Calculated properties

DFT (r2SCAN) gives BaAu4Zn6 in P-6m2, No. 187 a ΔHf of -0.36 eV/atom.
a hydrogen-like model (on r2SCAN's band mass) predicts that a Hf atom occupying an In lattice site (HfIn) in In2SnO5 in Pnma, No. 62 (remark: a hydrogen-like estimate) has a HSE06 donor ionization energy of 0.01 eV and a distance of the deepest charge transition level from the closer band edge, calculated with HSE06 of 0.01 eV.
DFT (r2SCAN) predicts that Pr7Ni3 in P6_3mc, No. 186 has a ΔHf of -0.15 eV/atom.
RPBE predicts that the CeCo3Cu2 (20-21) surface in P6/mmm, No. 191 has a γ_surf of 1.37 J/m^2.
DFT (r2SCAN) gives the CaGeO3 (130) surface in Cmcm, No. 63 an ionization potential of 4.83 eV.
DFT (r2SCAN) predicts that the Cu10Sn3 (10-10) surface in P6_3/m, No. 176 has a F adsorption energy (r2SCAN) of -0.416 eV.
HSE06+D3 predicts that K2SnSe3 in P-1, No. 2 has a net magnetic moment μ of 0.00 μ_B/atom.
DFT (r2SCAN) gives Y4GeS3 in R-3m, No. 166 a density ρ of 4.86 g/cm³, a signed distance to the hull of all other phases (positive above) of 61 meV atom⁻¹, a cohesive energy per atom of 5.63 eV/atom and a DOS at EF of 0.26 per eV per atom.
r2SCAN+rVV10 predicts that Pb2WO5 in C2/m, No. 12 has a cell volume per atom of 17.0 Å^3/atom.
r2SCAN+rVV10 predicts that CdSb4Se7 in C2/m has a shear modulus G of 18 GPa and a tensile modulus of 47 GPa.
r2SCAN+rVV10 predicts that zabuyelite (Li2CO3) in C2/c has a density ρ of 2.16 g/cm³, a signed distance to the hull of all other phases (positive above) of -236 meV atom⁻¹ and a cohesive energy per atom of 5.28 eV/atom. In the lab, Li2CO3 (C2/c) shows a density of 2.11 g/cm³ (273 K).
DFT (r2SCAN) gives Nb2Co3Ga in P63/mmc a shear modulus G of 81 GPa and a tensile modulus of 213 GPa.
DFT (r2SCAN) predicts that Hf2HgN in Cmcm has a ΔHf of -1.04 eV/atom.
DFT (r2SCAN) gives Sn6GeO8 in F-43m, No. 216 a density ρ of 5.20 g/cm³, a signed distance to the hull of all other phases (positive above) of 49 meV atom⁻¹ and a cohesive energy per atom of 4.52 eV/atom.
r2SCAN+rVV10 predicts that the Zr5N2 (001) surface in C2/c, No. 15 has a vacuum work function of 2.94 eV.
DFT (r2SCAN) gives Ba8Bi5S in I-4, No. 82 a ΔHf of -1.32 eV/atom.
BEEF-vdW predicts that Sc2AgSe in Cmcm, No. 63 (compare: mixture) has a BEEF-vdW formation energy of -0.860 eV/atom, a Bayesian error estimate for the energy of formation (BEEF-vdW) of 0.138 eV/atom, an uncertainty in the energy above the competing-phase mixture of 23 meV atom⁻¹ and a share of ensemble functionals that energetically favor it over the mixture of competing phases of 2 %.
r2SCAN+rVV10 gives the Bi3Sb (20-25) surface in R-3m, No. 166 (remark: perhaps lowered by a distortion) a γ_surf of 0.38 J/m^2.
DFT (r2SCAN) gives interstitial N in thortveitite-type Sc2Ge2O7 in C2/m a ΔV_rel(N_i) of 1.7 Å^3 and a change in total magnetization of the cell upon insertion of one N atom of 1 Bohr magnetons.
DFT (r2SCAN) predicts that Sr6PbO8 in Fm-3m, No. 225 has an O vacancy formation energy E_vac at the surface of 2.35 eV.
DFT (r2SCAN) predicts that interstitial F in Sc5WRu6 in Cmmm has a binding energy (BE) of one additional F atom of 2.31 eV, a ΔV_rel(F_i) of 10.7 Å^3 and a change in total magnetization of the cell upon insertion of one F atom of 0.00 Bohr magnetons.
r2SCAN, with faces that a learned potential relaxed and DFT didn't gives Mg6ZrS8 in Fm-3m, No. 225 an E_form of a 5 nm particle from MLFF-relaxed slabs not re-relaxed in DFT of -1.580 eV/atom.
DFT (r2SCAN) predicts that Cd2SiTe4 in I-42m, No. 121 has a density ρ of 5.19 g/cm³, a signed distance to the hull of all other phases (positive above) of 14 meV atom⁻¹ and a cohesive energy per atom of 2.63 eV/atom.
DFT (r2SCAN) predicts that the Mn3Pd7 (510) surface in C2/m, No. 12 (remark: on (510), next to Mn and Pd) has a r²SCAN barrier height Eb for dissociative chemisorption of gaseous H2 of 0.368 eV, an E_ads(dissociated H2, adjacent fragments, r2SCAN) of -0.62 eV and a transition-state energy ETS for dissociative adsorption of H2 (r²SCAN) of 0.37 eV.
optB86b-vdW predicts that NbTe3 in Cmcm has a density ρ of 7.49 g/cm³, a signed distance to the hull of all other phases (positive above) of 2 meV atom⁻¹ and a DOS at EF of 0.48 per eV per atom.
hybrid DFT (HSE06) gives In4Sb3As in P-43m a calculated minimum direct band gap of 0.23 eV and a calculated band gap in the presence of spin-orbit coupling of 0.00 eV.
RPBE predicts that the WC-type RuB (11-21) surface (remark: on (11−21), next to B and Ru) has a dissociation barrier of adsorbed N2 (RPBE) of 2.15 eV, a RPBE activation energy for N2 dissociation from the gas phase of 1.54 eV, a RPBE energy of N2 fragments coadsorbed on neighboring sites of 1.08 eV and a N2 dissociation TS energy (RPBE) of 1.537 eV.
DFT (r2SCAN) predicts that Sr3Ni4Ge4 in Immm, No. 71 has an O adsorption energy (r2SCAN) of -1.35 eV.
DFT (r2SCAN) predicts that Sr2Cu2ZrS5 in C2/m, No. 12 has a density ρ of 4.44 g/cm³, a signed distance to the hull of all other phases (positive above) of -40 meV atom⁻¹ and a cohesive energy per atom of 4.83 eV/atom.
QSGW gives chalcopyrite MgSiP2 a lowest direct quasiparticle bandgap at the QSGW level of 2.65 eV. Experiment gives MgSiP2 (I-42d) a band gap of 2.34 eV (chalcopyrite, UV-vis-NIR transmittance).
revTPSS gives LaPd2Pt3 in P6/mmm, No. 191 a ΔHf of -0.66 eV/atom.
hybrid DFT (HSE06) predicts that SmAg3Se3 in R-3, No. 148 (remark: 4f levels left out) has a calculated E_gap of 1.59 eV.